Simulation summary

Formula	Space group	Case	Functional	Remark	Calculated band gap [eV]	lab value
HfMoS4	Cm	-	PBE	-	0.00	-
Zn2PI	R3m	freestanding sheet, 1L	PBE+D3(BJ)	-	1.18	-
GST-124	R3m	-	LDA	-	0.19	-
MgInAlO4	R3m	(11-20) surface, 8.3 Å film	r2SCAN	-	2.43	-
indium(II) selenide	R3m	-	HSE06@PBE	-	0.90	band gap = 1.26 eV (γ, single crystal, 300 K, direct)
cubic perovskite cesium calcium tribromide	Pm-3m	-	LDA	-	4.39	-
SiGeO4	P63mc	-	HSE06	-	6.01	-
Ag2CuAl	Cm	(010) face, slab thickness = 7.4 Å	r2SCAN	-	0.00	-
Ga4LuIn3O12	R3	-	PBEsol	-	1.87	-
ZrSiO4	I41/amd	(110) surface, 9.3 Å film	HSE06@PBE	-	6.48	bulk ZrSiO4 (I41/amd): band gap = 7.1 eV (estimate from synchrotron-excited luminescence spectra)
ferroelectric LiNbO3	R3c	-	PBE0	-	5.73	optical gap = 3.8 eV (single crystal, approximate, absorption edge at 330 nm)
BiSbSTe2	-	freestanding sheet	HSE06	-	1.20	-
Sb2SeTe2	R3m	-	HSE03	doubtful: the gap is so narrow that the bands may be crossed or inverted	0.13	Sb2SeTe2 (alloy, R-3m): band gap = 0.24 eV (300 K, infrared transmission)
Cd2Zn2SnGeO8	Pmm2	-	PBE+D3(BJ)	-	0.42	-
Ca2PbF6	P-3m1	-	PBE0@PBE	-	6.89	-
In4AlSb5	Cm	(010) face, slab thickness = 4.6 Å	r2SCAN	-	1.40	-
In5AlN2Sb4	Pm	-	r2SCAN	-	0.00	-
ReSTe	F-43m	(001) face, slab thickness = 5.1 Å	HSE03	-	0.00	-
InGaAlAs3	P3m1	(11-20) surface, 8.2 Å film	PBE+D4	-	1.12	-
Heusler MnNi2Sb	Fm-3m	(110) face, slab thickness = 4.2 Å	PBE	-	0.00	-
rock-salt ZrC	Fm-3m	(110) surface, 10.0 Å film	LDA	-	0.00	-
BiSbS3	C2/m	freestanding sheet, N = 2 layers	r²SCAN+rVV10	-	1.12	-
WNi	P4/mmm	(110) surface, 11.3 Å film	PBE	-	0.00	-
scheelite-type silver(I) perrhenate	-	(001) face, slab thickness = 5.8 Å	HSEsol	-	3.94	-